Relaxed structures from a DFT study of interstitial C in HfZrO4 (Cmmm)

They can include metastable forms and reference structures, such as a clean host or a free molecule. Learned potentials proposed many of the starting structures, and made any amorphous part.

A periodic cell (CHf12O48Zr12, charge -1, atomic moments summing to 0.7 μB), relaxed in r2SCAN with forces of up to 0.21 eV/Å left:
73
Lattice="6.855 -6.8707 0 -6.855 -6.8707 0 0 0 -9.7154" pbc="T T T"
Hf -3.389 -10.321 -9.693
O 1.366 -10.285 -9.672
O -4.786 -6.91 -9.67
O -2.078 -6.937 -9.689
Hf 0.002 -6.885 -9.696
O 2.075 -6.86 -9.692
O 4.769 -6.854 -9.705
Hf 6.839 -6.879 -9.689
Hf -3.394 -3.415 -9.652
O -1.31 -3.402 -9.703
O 1.38 -3.43 -9.664
O -0.029 -12.419 -8.095
Zr -0.008 -10.298 -8.075
O -3.421 -8.979 -8.071
O 3.455 -8.977 -8.079
Zr -3.42 -6.868 -8.068
Zr 3.402 -6.864 -8.063
O -0.077 -5.531 -8.126
O -3.396 -4.778 -8.076
O 3.51 -4.729 -8.089
Zr 0.01 -3.424 -8.069
O -0.019 -1.314 -8.057
O 0.052 -8.182 -8.039
O 2.03 -6.499 -6.557
Hf -0.018 -13.708 -6.454
O 1.309 -10.475 -6.49
Hf -3.44 -10.29 -6.464
O -1.346 -10.255 -6.45
O -4.786 -6.888 -6.46
Hf 0.01 -6.795 -6.465
O 4.771 -6.824 -6.469
O -1.342 -3.492 -6.497
O -2.086 -6.861 -6.447
Hf -3.444 -3.48 -6.428
O 1.335 -3.424 -6.424
O 2.75 -8.608 -5.52
O 0.016 -8.16 -4.858
O -0.006 -12.398 -4.832
Zr 0.008 -10.282 -4.85
O -3.435 -8.978 -4.826
Zr -3.439 -6.908 -4.833
Zr 3.397 -6.751 -4.843
O -0.042 -5.516 -4.816
O -3.495 -4.826 -4.829
O 3.518 -4.677 -4.826
Zr -0.082 -3.395 -4.829
O -0.025 -1.298 -4.82
C 3.753 -8.933 -4.633
Hf -0.029 -13.701 -3.207
Hf -3.408 -10.318 -3.197
O -1.312 -10.282 -3.204
O 1.396 -10.302 -3.244
O -4.779 -6.863 -3.2
O -2.091 -6.861 -3.2
Hf -0.007 -6.848 -3.221
O 2.065 -6.806 -3.216
O 1.358 -3.419 -3.249
O 4.795 -6.677 -3.143
Hf -3.371 -3.61 -3.148
O -1.309 -3.551 -3.132
O 0.063 -12.402 -1.569
Zr 0.065 -10.296 -1.604
O -3.42 -8.99 -1.595
O 3.433 -9.018 -1.57
O 0.028 -8.188 -1.617
Zr -3.451 -6.91 -1.577
Zr 3.435 -6.926 -1.613
O 0.012 -5.55 -1.575
O 3.395 -4.751 -1.583
Zr 0.078 -3.438 -1.583
O -0.012 -1.319 -1.612
O -3.411 -4.823 -1.472
O -1.317 -10.279 -0.014

A periodic cell (CHf12O48Zr12, charge +1, atomic moments summing to 0.7 μB), relaxed in r2SCAN with forces of up to 0.40 eV/Å left:
73
Lattice="6.855 -6.8707 0 -6.855 -6.8707 0 0 0 -9.7154" pbc="T T T"
O 1.346 -10.297 -9.713
O -2.115 -6.853 -9.698
O 2.017 -6.88 -9.7
O 4.653 -6.862 -9.697
Hf -0.048 -6.83 -9.683
O 1.374 -3.454 -9.694
O -1.304 -10.44 -9.648
O -5.028 -6.989 -9.586
Hf -0.28 -13.439 -9.54
Zr 0.047 -10.207 -8.057
O -3.41 -8.986 -8.126
O 3.415 -8.986 -8.097
O 0.002 -8.133 -8.076
Zr -3.413 -6.875 -8.066
O -0.003 -5.493 -8.084
O -3.447 -4.77 -8.095
O 3.428 -4.773 -8.081
Zr 0.013 -3.347 -8.09
O -0.118 -1.244 -8.101
Zr 3.307 -6.882 -8.047
O -0.022 -12.338 -7.928
Hf -3.4 -10.305 -6.479
O 1.381 -10.279 -6.454
O -1.327 -10.238 -6.468
O -4.791 -6.91 -6.486
O -2.08 -6.856 -6.526
O 4.752 -6.899 -6.483
Hf -0.002 -6.784 -6.456
Hf -3.395 -3.428 -6.463
O -1.316 -3.39 -6.457
O 1.352 -3.357 -6.46
O 2.062 -6.863 -6.409
Hf -0.007 -0.05 -6.425
O -0.033 -12.394 -4.857
Zr 0.026 -10.256 -4.859
O -0.011 -8.161 -4.867
Zr -3.425 -6.884 -4.883
O -3.366 -4.753 -4.866
O 3.456 -4.78 -4.876
O -3.403 -8.998 -4.846
O 3.443 -8.993 -4.832
Zr 3.507 -6.891 -4.83
O -0.011 -5.5 -4.825
Zr 0.023 -3.386 -4.824
O -0.023 -1.28 -4.767
O -4.776 -6.755 -3.389
Hf 0.037 -13.575 -3.255
O -1.297 -10.397 -3.272
O -2.057 -6.895 -3.305
Hf 0.009 -6.882 -3.26
O 2.072 -6.881 -3.261
Hf -3.377 -10.343 -3.244
O 1.354 -10.303 -3.213
O 4.801 -6.893 -3.158
Hf -3.421 -3.471 -3.223
O -1.316 -3.369 -3.174
O 1.378 -3.37 -3.194
O -3.036 -9.087 -1.657
Zr -3.353 -6.941 -1.7
O -0.032 -12.384 -1.571
Zr -0.03 -10.245 -1.608
O 3.406 -9 -1.612
O -0.031 -8.164 -1.601
Zr 3.328 -6.897 -1.622
O -0.001 -5.542 -1.624
O -3.424 -4.799 -1.6
O 3.374 -4.795 -1.619
Zr 0.03 -3.526 -1.594
O 0.343 -1.214 -1.331
C -5.191 -7.772 -1.031
Hf -3.394 -10.323 -0.011
Hf -3.424 -3.45 -0.002
O -1.329 -3.404 -0.01
